DFT results

TPSS gives a neutral Pb vacancy (V(Pb)) in Pb₁₂Ca₃Sr (#229) (32-atom cell) (remark: doubtful) a density of states N(E) averaged over approximately EF ± 0.4 eV of 0.548 states/eV per atom.
HSE06@PBE gives zincblende GaP(110) (9.6 Å film) an ionization energy of 5.76 eV. Experimentally, it has an ionisation energy of 5.95 eV ((110) face).
SevenNet-0 (machine-learned potential) predicts that Ta substituting for Sn in SnSi2Ge3 (P3m1) (1 in 4) has an energy of substitution of 1.67 eV.
MACE-MPA-0 (machine-learned potential) predicts that ferroelectric orthorhombic HfO₂(100) (10.5 Å film) has a surface energy σ of 1.05 J m⁻².
GGA-PBE predicts that Ga substituting for Si (site 1 of 2) in YSi2NbO8 (I-4m2) (12.5% Ga) (remark: doubtful: the moment doesn't fit the electron count, so bands are partly filled on this k-mesh) has a net spin magnetisation per cell of 0.838 μB and a largest single-site spin moment (m_max) of 0.055 μB.
LDA (VWN) gives body-centered cubic W(111) (12.9 Å film) a density of states N(E) averaged over approximately EF ± 0.2 eV of 0.646 states/eV per atom.
PBE+D3(BJ) gives MoSeTe (#160) an orientationally averaged effective hole mass (harmonic average) of 1.042 mₑ.
rigid-ion Morse (force field) predicts that ZnMgO₂ (#123) has a mixing enthalpy with respect to Fm3̄m ZnO and Fm3̄m MgO of 3.407 meV per atom.